Gd2Si2O7 (space group C2/m) / PET-OMat-S (machine-learned potential) / lowest zone-centre optic mode frequency (negative when imaginary) 75.26 cm-1
scandium tantalum oxide ScTaO4 (space group P21/c, No. 14) / SevenNet-0+D3(BJ) (machine-learned potential) / VRH shear modulus G 86.61 GPa / Young's modulus (Voigt–Reuss–Hill average) 226.6 GPa / Poisson's ratio ν_H in the Hill approximation 0.308 / longitudinal acoustic velocity (polycrystalline average) 6.835 km/s / speed of sound (shear waves, polycrystal) 3.600 km/s / Debye temperature from elastic constants 523.4 K
Sc2SiGeTe6 (space group R3, No. 146) / r2SCAN+D3(BJ) / electron band mass 0.69 mₑ
sodium palladium oxide Na2Pd3O4 (space group Immm, No. 71), +2% uniaxial strain along [001] / MACE-MPA-0 (machine-learned potential) / E(ε) − E(0) 1.999 meV/atom / uniaxial stress (+ tensile, − compressive) 2.465 GPa
barium gold tin arsenide Ba2Au2SnAs (space group P-6m2, No. 187) / MACE-MPA-0 (machine-learned potential) / lowest zone-centre optic mode frequency (negative when imaginary) 41.61 cm-1
silver zinc lead sulfide Ag2ZnPbS4 (space group I-4, No. 82), -1.5% biaxial strain in the (001) plane / r2SCAN+rVV10 / E(ε) − E(0) 1.492 meV/atom / mean in-plane normal stress in the tension-positive convention -0.691 GPa
RhPtCu4 intermetallic (space group P4/mmm, No. 123) / HISS / calculated band gap E_g 0.0 eV
YTaAl4 (space group F-43m) / SCAN / V/N 18 A^3/atom
2H-MoTe2, -1.5% uniaxial strain along [1-100], other dimensions held / hybrid DFT (HSE06) / calculated band gap E_g 1.2 eV; vs experiment: unstrained MoTe2 (2H, P63/mmc): band gap = 1.0 eV
L12 Ni3Pd (space group Pm-3m, No. 221) / DFT (PBEsol) / magnetic moment 0.6 μB/atom; vs experiment: Ni0.75Pd0.25 (alloy, Fm-3m): saturation moment per atom = 0.59 μB
Cd4MgZnSe5Te (space group Cm, No. 8), -1% biaxial strain in the (001) plane / PET-OMat-S (machine-learned potential) / E(ε) − E(0) 1.145 meV/atom / mean in-plane normal stress in the tension-positive convention -0.628 GPa
Li3PS4 (space group I-42m) / DFT (PBEsol) / calculated band gap E_g 2.8 eV